{"formula": "MgCdHg2Te4", "sg": "P-42m", "case": "Zn on the Cd site, 1 in every 4 substituted", "xc": "r2SCAN0", "computed largest spacing between adjacent energy levels near the Fermi level [eV]": 1.867, "computed E_gap (HOMO-LUMO) [eV]": 1.867}
{"formula": "SrBi2TiO6", "sg": "R3", "case": "N on the O site (2-fold site), dopant: N, 8.33%", "xc": "r2SCAN+D3(BJ)", "computed largest spacing between adjacent energy levels near the Fermi level [eV]": 2.374, "computed E_gap (HOMO-LUMO) [eV]": 0.000}
{"formula": "Rb3KH4", "sg": "Pm-3m", "case": "F substituting for H (next to 2 K and 4 Rb), 1 in 16", "xc": "r2SCAN+D3(BJ)", "computed largest spacing between adjacent energy levels near the Fermi level [eV]": 3.124, "computed E_gap (HOMO-LUMO) [eV]": 3.124}
{"formula": "MgZnO2", "sg": "P2/m", "case": "Se substituting for O (next to 4 Mg and 2 Zn), 1 in 16", "xc": "HSE", "computed largest spacing between adjacent energy levels near the Fermi level [eV]": 2.644, "computed E_gap (HOMO-LUMO) [eV]": 2.644, "experimental value": "MgZnO2 (alloy, P63mc): band gap = 4.5 eV (film)"}
{"formula": "wollastonite-type CaGeO3", "case": "Pb on the Ge site (site 3 of 3), 1 in every 6 substituted", "xc": "r2SCAN+rVV10", "computed largest spacing between adjacent energy levels near the Fermi level [eV]": 2.846, "computed E_gap (HOMO-LUMO) [eV]": 2.846}
{"formula": "ordered Sn0.0625Ge0.5625Si0.375", "sg": "R3m", "xc": "HSE", "computed largest spacing between adjacent energy levels near the Fermi level [eV]": 0.793, "computed E_gap (HOMO-LUMO) [eV]": 0.793}
{"formula": "Hf4ZrS5Se5", "sg": "Cm", "xc": "DFT-LDA", "computed largest spacing between adjacent energy levels near the Fermi level [eV]": 0.542, "computed E_gap (HOMO-LUMO) [eV]": 0.542}
{"formula": "ordered InP0.75Sb0.25", "sg": "P1", "case": "neutral Sb-on-P antisite (site 1 of 3), supercell size: 32 atoms", "xc": "evGW0@r2SCAN", "computed largest spacing between adjacent energy levels near the Fermi level [eV]": 0.439, "computed E_gap (HOMO-LUMO) [eV]": 0.439}
{"formula": "ordered LiCl0.5Br0.5", "sg": "I-42d", "case": "Te on the Cl site, 1 in every 8 substituted", "xc": "r²SCAN", "computed largest spacing between adjacent energy levels near the Fermi level [eV]": 3.650, "computed E_gap (HOMO-LUMO) [eV]": 0.000}
{"formula": "pyrite-type GeN2", "case": "Cd on the Ge site, 1 in every 8 substituted", "xc": "HSE", "computed largest spacing between adjacent energy levels near the Fermi level [eV]": 2.429, "computed E_gap (HOMO-LUMO) [eV]": 0.000}
{"formula": "ZrSn3S4Se4", "sg": "C2/m", "xc": "MS0", "computed largest spacing between adjacent energy levels near the Fermi level [eV]": 0.439, "computed E_gap (HOMO-LUMO) [eV]": 0.439}
{"formula": "MnCr2SnO6", "sg": "R3", "case": "Bi substituting for Mn, 1 in 4", "xc": "HSE", "computed largest spacing between adjacent energy levels near the Fermi level [eV]": 2.966, "computed E_gap (HOMO-LUMO) [eV]": 0.000, "net spin magnetisation per cell [μB]": 9.995, "largest single-site spin moment (m_max) [μB]": 4.558}
{"formula": "Cs3RbAg2P2", "sg": "Pm", "xc": "HSE", "computed largest spacing between adjacent energy levels near the Fermi level [eV]": 1.613, "computed E_gap (HOMO-LUMO) [eV]": 1.613}
{"formula": "Na4TiO4", "sg": "P-1", "case": "neutral O vacancy (site 2 of 4), supercell size: 36 atoms", "xc": "PBE0", "computed largest spacing between adjacent energy levels near the Fermi level [eV]": 2.898, "computed E_gap (HOMO-LUMO) [eV]": 2.890}
{"formula": "Cd4ZnSe2Te3", "sg": "Imm2", "xc": "r2SCAN+D4", "computed largest spacing between adjacent energy levels near the Fermi level [eV]": 0.997, "computed E_gap (HOMO-LUMO) [eV]": 0.997}
{"formula": "Ba2Si", "sg": "Pnma", "case": "P on the Si site, 1 in every 8 substituted", "xc": "r²SCAN", "computed largest spacing between adjacent energy levels near the Fermi level [eV]": 0.228, "computed E_gap (HOMO-LUMO) [eV]": 0.000}